[PBEsol] α-LiGaO2 (11-20) surface, 7.3 Å thin film: E_vac − E_VBM = 5.84 eV
[PBE] InAlPAs (11-20) surface (space group R3m), 8.2 Å thin film: E_vac − E_VBM = 5.31 eV
[PBE0@PBE] chalcopyrite ZnGeP2 (110) surface, 7.7 Å thin film: E_vac − E_VBM = 6.10 eV
[PBEsol] Bi6Te6SeS2, nanosheet: E_vac − E_VBM = 5.43 eV
[LDA] wurtzite BeO (10-10) surface (space group P63mc), 4.7 Å thin film: E_vac − E_VBM = 7.21 eV
[vdW-DF-cx] Mg3P2 (11-20) surface (space group P-3m1), 8.3 Å thin film: E_vac − E_VBM = 4.22 eV
[PBEsol+D3(BJ)] β-Si3N4 (0001) surface, 5.8 Å thin film: E_vac − E_VBM = 6.24 eV
[HSE06] Ga2AlAsSb2 (space group P3m1), (11-20) surface, 6.4 Å film: E_vac − E_VBM = 5.29 eV
[rev-vdW-DF2] 2H-WTe2 (space group P63/mmc), nanosheet, 2L: E_vac − E_VBM = 4.88 eV
[MS2] NaTaO3 (100) surface (space group Cmcm), 3.6 Å thin film: E_vac − E_VBM = 6.63 eV
[rev-vdW-DF2] AlGaPBr, sheet: E_vac − E_VBM = 5.61 eV
[r²SCAN] ZrS2 (010) surface (space group P21/c), 12.7 Å thin film: E_vac − E_VBM = 4.25 eV; vs lab value: ZrS2 (P-3m1): ionisation energy 6.9 eV (single crystal, (001) face, photoemission threshold)
[PBE+D4] GaN, (110) film, about 11 Å thick: E_vac − E_VBM = 5.75 eV
[HSE06@PBE] InGaSSe (space group Cm), nanosheet, 2L (remark: doubtful): E_vac − E_VBM = 6.00 eV
[rVV10] PbBr2 (space group P63mc), nanosheet, 1-layer slab: E_vac − E_VBM = 7.13 eV
[WC] Sr2TiSnO6 (100) surface (space group I4/m), 11.2 Å thin film: E_vac − E_VBM = 6.34 eV
[PBE] ordered ZnSe0.2Te0.8 (100) surface (space group I-4), 18.9 Å thin film: E_vac − E_VBM = 5.18 eV
[PBEsol] CdGeN2 (11-20) surface (space group P3m1), 9.9 Å thin film: E_vac − E_VBM = 4.99 eV
[PBEsol] W2MoS4Se2, nanosheet (remark: doubtful): E_vac − E_VBM = 5.83 eV
[r²SCAN] AlSc2N3 (001) surface (space group I4/mmm), 6.5 Å thin film: E_vac − E_VBM = 3.04 eV
[PBEsol] HfNF (100) surface (space group Pmn21), 8.3 Å thin film: E_vac − E_VBM = 4.38 eV
[PBE] CaF2, (111) slab, slab thickness of about 13 Å: E_vac − E_VBM = 8.05 eV
[PBEsol] In3P2As (11-20) surface (space group P3m1), 6.3 Å thin film: E_vac − E_VBM = 5.11 eV
[LDA] β-Li2SO4 (001) surface (space group P21/c), 8.0 Å thin film: E_vac − E_VBM = 7.26 eV
[LDA] AlCl3, nanosheet: E_vac − E_VBM = 8.13 eV
[r²SCAN] Hf2TiSe6 (space group R-3), nanosheet, 2L: E_vac − E_VBM = 5.56 eV
[PBEsol] SrBiSbO6 (space group P312), (11-20) surface, 8.2 Å film: E_vac − E_VBM = 6.91 eV
[PBEsol] MgSiO3 (100) surface (space group C2/m), 15.5 Å thin film: E_vac − E_VBM = 6.56 eV
[HSE06@PBE] alpha-quartz SiO2 (0001) surface (space group P3221), 9.1 Å thin film: E_vac − E_VBM = 9.75 eV; vs lab value: SiO2 (amorphous): ionisation energy 9.4 eV
[SCAN] beta-NaAlO2 (010) surface, 10.6 Å thin film: E_vac − E_VBM = 5.94 eV
[PBEsol] TlGaTe2 (101) surface (space group I4/mcm), 7.9 Å thin film: E_vac − E_VBM = 4.77 eV
[PBE] AgPS3 (space group C2/m), (110) surface, 5.7 Å film: E_vac − E_VBM = 5.69 eV